- orthorhombic Sm₂S₃ (samarium sesquisulfide) (Pnma): AMSET (on r2SCAN's bands) electron mobility in the photodiode 75.9 cm²/Vs, hole drift mobility in the photodiode 25.5 cm²/Vs
- tetragonal ZrOTe (P4/nmm): r2SCAN meta-GGA electronic part of the relative permittivity at the r²SCAN level 9.94
- orthorhombic AlNi₂Y₂ (Immm), (011) face, spin polarization neglected: r2SCAN meta-GGA work function Φ 2.90 eV
- tetragonal Fe₂Ba₄Se₄I₅ (I4/m): r2SCAN meta-GGA magnetic moment per atom 0.00 μB/atom
- monoclinic Nd₂C₂S (C2/c): Boltzmann equation in r2SCAN proportion of κL due to wave-like phonon tunnelling at room temperature (Boltzmann equation, r2SCAN) 1.85 %, mean ratio of phonon line width to phonon frequency at room temperature (DFT-BTE, r2SCAN) 2.19 %
- Fe7Co2 (P-3m1): r2SCAN meta-GGA magnetic moment per atom 2.45 μB/atom
- LaCu2In2 (C2/m), gap: HSE06, wavelength: 193, period: 100, width: 30, height: 150: PBEsol, with independent particles film n at 193 nm 0.92, extinction coefficient k of the film at 193 nm 1.99
- wurtz-stannite CdAg₂SiS₄: HSE06 hybrid DFT calculated min. direct gap 2.23 eV; vs experiment: band gap = 2.56 eV (powder, diffuse reflectance)